DFT results

MS2 predicts that ZrSnS3 (space group Pnma) (remark: without LO-TO splitting) has a highest-frequency Γ mode without LO–TO splitting of 338 1/cm. When it is measured, the highest zone-centre phonon is 331.5 cm⁻¹ (single crystal, 5 K, Raman).